ferroelectric NbLiO₃, uniaxial strain ∥ [0001]: +0.8% by HSE06@PBE -> theoretical energy band gap 5.44 eV [experiment: unstrained NbLiO3 (R3c): optical gap = 3.72 eV (single crystal, nominally pure, congruent composition (Li-deficient), optical transmission edge)]
Ag2ClBr [R-3m], +3% biaxial strain in the (0001) plane, other dimensions held by GFN1-xTB (tight binding) -> theoretical energy band gap 1.81 eV
AlGa₂P₂Sb [#44] by PBEsol -> crystallographic density Dx 4.244 g/cm^3, mean nearest-neighbour (NN) spacing 2.425 Å, a-axis length 4.011 Å, unit-cell edge length b 4.013 Å, c-axis length 17.03 Å, average distance from the P site to its 4 nearest neighbors 2.396 Å
Al₃ScO₆ [#8] by LDA (remark: doubtful: it includes the strain energy of another functional's geometry) -> formation enthalpy -3.40 eV/atom
Zr₂HfN₃ [#12], C2/m chemical order, 50% hetero-pairs by PET-OMAD-S (machine-learned potential) -> formation enthalpy -1.97 eV/atom
Ru2IrNiAl4 [R-3m] by PET-OMat-S (machine-learned potential) -> lowest ω_opt(Γ) (< 0 if imaginary) 142.9 cm^-1
Sc3InO6 [R3] by PBE (remark: doubtful) -> orientationally averaged effective hole mass (harmonic average) 2.339 mₑ
breithauptite (NiSb) [#194], P63/mmc symmetry prior to optimization by PBEsol -> atomic volume 16.8 Å^3/atom [experiment: volume = 17.28 Å³/atom (diffraction)]